Q: What does DFT-r2SCAN give for TlAsF6 (R-3) (-3% biaxial strain in the (11-20) plane)?
A: The length of lattice vector c is 7.299 Å, the calculated density is 5.615 g cm⁻³, the average nearest-neighbour interatomic distance is 1.881 Å, the d_min(As–first shell) is 1.739 Å, the first-shell As bond distance (max.) is 1.743 Å and the ε_zz (z normal to the (11-20) plane) is 1.932 %.
When unstrained TlAsF6 (R-3) is measured, c = 7.59 Å (powder XRD).

Q: What does rVV10 give for InGeCrF6 (P3) (+0.75% uniaxial strain along [11-20]) (remark: doubtful)?
A: The length of lattice vector c is 5.210 Å, the d_min(Ge–first shell) is 2.030 Å and the first-shell Ge bond distance (max.) is 2.036 Å.

Q: What does DFT-r2SCAN give for Ti2PbO5 (Pmmn) (at 1.5 GPa) (remark: doubtful: two programs disagree under PBEsol)?
A: The length of lattice vector c is 4.735 Å.

Q: What does DFT-r2SCAN give for Sc2AgAsSe2 (I-4m2) (+3% uniaxial strain along [100])?
A: The length of lattice vector c is 17.41 Å, the calculated density is 4.286 g cm⁻³, the average nearest-neighbour interatomic distance is 2.602 Å, the d_min(As–first shell) is 2.637 Å, the first-shell As bond distance (max.) is 2.646 Å and the average Poisson strain is -1.399 %.

Task: estimate the DFT-r2SCAN result for SrClBr (R-3m) (-0.5% biaxial strain in the (11-20) plane).
Answer: length of lattice vector c 25.18 Å, calculated density 3.612 g cm⁻³, average nearest-neighbour interatomic distance 3.020 Å, d_min(Cl–first shell) 2.964 Å, first-shell Cl bond distance (max.) 3.090 Å and ε_zz (z normal to the (11-20) plane) 0.519 %

Q: What does DFT-r2SCAN give for KPbF3 (Pmmn) (remark: doubtful: two programs disagree under PBEsol)?
A: The length of lattice vector c is 7.673 Å.

Q: What does DFT-r2SCAN give for PtCs2F4Cl2 (I4/mmm) (remark: doubtful: two programs disagree under PBEsol)?
A: The length of lattice vector c is 8.311 Å.

Task: estimate the r2SCAN+rVV10 result for Ge3SnC4 (P-6m2) (remark: doubtful: two programs disagree under rev-vdW-DF2).
Answer: length of lattice vector c 13.89 Å

Task: estimate the DFT-r2SCAN result for moncheite (platinum ditelluride) (-2.4% biaxial strain in the (0001) plane) (remark: doubtful).
Answer: length of lattice vector c 5.982 Å, calculated density 9.255 g cm⁻³ and ε_zz (z normal to the (0001) plane) 8.427 %
Experimentally, unstrained PtTe2 (Cd(OH)2 type, P-3m1) has a = 4.026, c = 5.221 Å (293 K, X-ray powder diffraction). Experimentally, unstrained PtTe2 (CdI2 type, P-3m1) has a density of 9.8 g/cm³ (single crystal, slightly Pt-deficient, trace S, hydrostatic weighing).

Q: What does DFT-r2SCAN give for Cd4S3Se (I4/mmm) (-1% uniaxial strain along [100])?
A: The length of lattice vector c is 11.05 Å, the calculated density is 6.215 g cm⁻³, the average nearest-neighbour interatomic distance is 2.715 Å, the d_min(Cd–first shell) is 2.689 Å, the first-shell Cd bond distance (max.) is 2.835 Å and the average Poisson strain is 0.291 %.

Q: What does DFT-r2SCAN give for Al5N2As2Sb (R3m) (remark: doubtful)?
A: The length of lattice vector c is 46.72 Å.

Q: What does DFT-r2SCAN give for Ti3La4O12 (R-3) (+2.4% biaxial strain in the (11-20) plane)?
A: The length of lattice vector c is 26.84 Å, the calculated density is 6.129 g cm⁻³, the average nearest-neighbour interatomic distance is 2.022 Å, the d_min(Ti–first shell) is 1.865 Å, the first-shell Ti bond distance (max.) is 2.157 Å and the ε_zz (z normal to the (11-20) plane) is -1.641 %.
Experimentally, unstrained Ti3La4O12 (R-3) has a = 5.561, c = 26.24 Å (neutron powder diffraction refinement).

Task: estimate the DFT-PBEsol result for TlNO3 (thallium mononitrate) (R3m) (remark: doubtful).
Answer: length of lattice vector c 9.511 Å

Q: What does DFT-HSE06 give for GaIn4P5 (I-4) (-1.5% uniaxial strain along [100])?
A: The length of lattice vector c is 5.849 Å, the calculated density is 4.654 g cm⁻³, the average nearest-neighbour interatomic distance is 2.459 Å, the d_min(Ga–first shell) is 2.378 Å, the first-shell Ga bond distance (max.) is 2.382 Å and the average Poisson strain is 0.486 %.

Q: What does DFT-r2SCAN give for rocksaline MoMgN2 (+4.5% biaxial strain in the (10-10) plane)?
A: The length of lattice vector c is 11.00 Å, the calculated density is 5.950 g cm⁻³, the average nearest-neighbour interatomic distance is 2.125 Å, the d_min(Mg–first shell) is 2.182 Å, the first-shell Mg bond distance (max.) is 2.250 Å and the ε_zz (z normal to the (10-10) plane) is -1.785 %.
When unstrained MoMgN2 (P63/mmc) is measured, c = 10.472 Å (powder XRD).

Q: What does DFT-r2SCAN give for hexagonal iron monogermanide (+1.5% biaxial strain in the (10-10) plane)?
A: The length of lattice vector c is 4.172 Å, the calculated density is 7.069 g cm⁻³, the average nearest-neighbour interatomic distance is 2.504 Å, the d_min(Ge–first shell) is 2.490 Å, the first-shell Ge bond distance (max.) is 2.540 Å and the ε_zz (z normal to the (10-10) plane) is -0.682 %.
In the lab, unstrained FeGe (hexagonal B35 (CoSn type), P6/mmm) shows a = 5.002, c = 4.055 Å.

Q: What does DFT-r2SCAN give for TiLiNaTeO6 (R3) (remark: doubtful: two programs disagree under PBEsol)?
A: The length of lattice vector c is 15.19 Å and the average bond length from Li to its 6 closest atoms is 2.356 Å.

Q: What does DFT-r2SCAN give for InAg2Ba2 (Immm) (remark: doubtful: two programs disagree under PBEsol)?
A: The length of lattice vector c is 10.09 Å.

Task: estimate the DFT-PBEsol result for RuInTlH6 (P312) (remark: doubtful).
Answer: length of lattice vector c 5.824 Å and mean Tl-site bond distance (CN = 6) 2.387 Å

Task: estimate the DFT-r2SCAN result for MoLa6O12 (R-3) (+1.5% biaxial strain in the (10-10) plane).
Answer: length of lattice vector c 10.09 Å, calculated density 6.029 g cm⁻³, average nearest-neighbour interatomic distance 2.195 Å, d_min(La–first shell) 2.320 Å, first-shell La bond distance (max.) 2.852 Å and ε_zz (z normal to the (10-10) plane) -1.379 %

Q: What does DFT-PBEsol give for CaAuGa6 (P4/mmm) (remark: doubtful)?
A: The length of lattice vector c is 7.925 Å.

Q: What does DFT-r2SCAN give for Al2Ru3W (P4/mmm) (+2% biaxial strain in the (100) plane)?
A: The length of lattice vector c is 9.296 Å, the calculated density is 10.61 g cm⁻³, the average nearest-neighbour interatomic distance is 2.616 Å, the d_min(Al–first shell) is 2.578 Å, the first-shell Al bond distance (max.) is 3.204 Å and the ε_zz (z normal to the (100) plane) is -1.797 %.

Q: What does DFT-HSE06 give for CrYF6 (R-3) (-1.5% biaxial strain in the (0001) plane) (remark: doubtful: two programs disagree under PBEsol)?
A: The length of lattice vector c is 14.21 Å and the ε_zz (z normal to the (0001) plane) is 0.684 %.

Task: estimate the DFT-PBEsol result for MnCuGdGe2 (I-4m2) (-2.4% biaxial strain in the (100) plane).
Answer: length of lattice vector c 10.23 Å, calculated density 8.553 g cm⁻³, average nearest-neighbour interatomic distance 2.526 Å, d_min(Cu–first shell) 2.385 Å, first-shell Cu bond distance (max.) 2.415 Å and ε_zz (z normal to the (100) plane) 1.990 %